Calculated properties

Formula	Symmetry	System	experimental value	Functional	Remark	Result
SnMo₂TiS₈	P2/m, monoclinic	-	-	rVV10	-	polycrystalline Poisson's ratio ν (Hill average) 0.234
CsNO3	Pmmn	-	CsNO3 (P31): volume = 18.00 Å³/atom (diffraction)	PET-MAD-S 1.6 (machine-learned potential)	-	volume 17.6 Å3/atom
Pt₃CaSr₂Si₆	C2/m, monoclinic	-	-	r²SCAN	-	volume 20.2 Å3/atom
Fe₃V	Pm3̄m, cubic	uniaxial strain ∥ [111]: -0.5%	-	HSE	doubtful	calculated band gap 0.00 eV
Al5PBi2Sb2	R3m	+1.6% biaxial strain in the (0001) plane	-	DFT-LDA	without LO-TO splitting	maximum zone-center phonon frequency (no LO-TO splitting) 413 cm-1
LaPdZnGe2	I-4m2	-	-	HSE	-	C33 164.9 GPa; C44 60.33 GPa; polycrystalline Poisson's ratio ν (Hill average) 0.274; vL (polycrystal) 4.654 km/s; polycrystalline transverse sound velocity 2.598 km/s; θD from elastic constants 320.8 K
H₅NBr₂	Imm2, orthorhombic	-	-	DFT-LDA	-	min. optical phonon freq. at Γ (imag. as negative) 59.84 cm-1
MoW₂Ta	Immm, orthorhombic	at p = 8 GPa	-	r²SCAN	-	average DOS within approximately ±0.2 eV of the Fermi level 0.362 states/eV per atom; mean carrier speed at the Fermi energy 8.186 10⁵ m/s
TiBi₂CaO₆	R3, rhombohedral	-	-	GGA-PBEsol	-	hole effective mass (harmonic mean over directions) 2.252 m_0; Voigt–Reuss–Hill shear modulus 34.67 GPa; aggregate Young's modulus Y (VRH) 92.49 GPa; C11 182.0 GPa; C12 124.5 GPa; C13 48.96 GPa
θ-Al2O3	C2/m	-	Al2O3 (phase not stated): refractive index = 1.8 (at 589 nm)	HSE06+BSE	-	refractive index n at 589 nm with electron-hole interaction 1.804
Mn₂P	P4/nmm, tetragonal	-	Mn2P (P-62m): volume = 12.26 Å³/atom (diffraction)	HSE	not the ground state; doubtful	volume 16.4 Å3/atom
Ga₆InSb₇	I4̄m2, tetragonal	-	-	PET-MAD-S 1.6 (machine-learned potential)	-	volume 29.8 Å3/atom
CsSnCl2Br	Cm	-	-	GGA-PBEsol	-	polycrystalline transverse sound velocity 1.158 km/s; θD from elastic constants 117.4 K
ScZr₃Sb₂	P4̄m2, tetragonal	-	-	GGA-PBEsol	-	volume 21.8 Å3/atom
TiO	P6̄m2, hexagonal	-	-	PBEsol+DMFT	-	largest long-lived d-shell local moment in the paramagnetic state 0.000 μB; maximum instantaneous local moment of a d shell 1.450 μB
GeSb₂Te₄	R3m, rhombohedral	uniaxial strain ∥ [112̄0]: +3%	GeSb2Te4 (alloy, R-3m): highest zone-centre phonon = 172.5 cm⁻¹ (film, Raman scattering at 633 nm)	DFT-LDA	without LO-TO splitting	maximum zone-center phonon frequency (no LO-TO splitting) 180 cm-1